DFT results

With PBE+D3(BJ), we obtain for Sn₅MgO₆ in #99 (under biaxial strain of +1.6% in the (001) plane, other dimensions fixed) an electron band mass of 0.36 mₑ.
Calculations on CsAgCl₂ in #164 with rSCAN yield an electron band mass of 0.36 mₑ.
Calculations on V4RuNi2Ge8 in P-4m2 with DFT-PBE yield a maximum local spin moment of 0.000 μB.
With LAK, we obtain for Zr2Nb3CN4 in Immm (on the lattice of Ti2Nb3CN4) an average DOS within approximately ±0.2 eV of the Fermi level of 0.346 states/eV per atom.
When MgSnN2 (alloy, Fm-3m) is measured, the band gap is 2.3 eV. With DFT-HSE06, we obtain for MgSnN₂ in #156 a calculated energy gap of 0.63 eV.
Calculations on Ru₅Ir₃Ag₂ in #65 with DFT-PBE yield an E_f of 0.40 eV atom⁻¹.
Calculations on Ti₃S₂Se₄ in #164 with PBE+D3(BJ) yield a calculated energy gap of 0.00 eV.
With DFT-PBE, we obtain for Ga₂AlP₃ in #21 (-3% (010) biaxial strain) a mh* (harmonic average over directions) of 0.291 mₑ, a strain energy Es of 16.90 meV per atom and a mean in-plane stress σ∥ (positive = tensile) of -4.369 GPa.
Calculations on an atomically thin sheet of SnPt₄Se₁₀ (+1% in-plane biaxial strain) with DFT-PBE yield a conduction band minimum below the vacuum level of 4.37 eV.
With GLLB-SC, we obtain for ilmenite-type ZnSnO3 in R-3 (+1% biaxial strain in the (0001) plane) an electron band mass of 0.24 mₑ.
Calculations on In₆Al₂N₇Sb in #8 with DFT-r2SCAN (remark: doubtful) yield an average DOS within approximately ±0.4 eV of the Fermi level of 0.085 states/eV per atom.
Calculations on IrPt in R-3m with DFT (LDA) yield a cell volume per atom of 14.4 Å3/atom.
Calculations on Cu₂CdSnO₄ in #12 with PBE+U+D3(BJ) (remark: doubtful: the gap is so narrow that the bands may be crossed or inverted) yield a calculated smallest valence-to-conduction band gap at the same k-point of 0.419 eV.
With PET-OMat-S (machine-learned potential), we obtain for La₈Te in #189 (+1.5% (112̄0) biaxial strain) a cell volume per atom of 36.7 Å3/atom.
Calculations on Ba4Ti2PtO10 in Cmce with DFT-HSE06 yield a calculated energy gap of 3.71 eV.
Calculations on Ti₂Hf₂VN₅ in #107 with PET-OMat-S (machine-learned potential) yield a compression modulus of 254 GPa.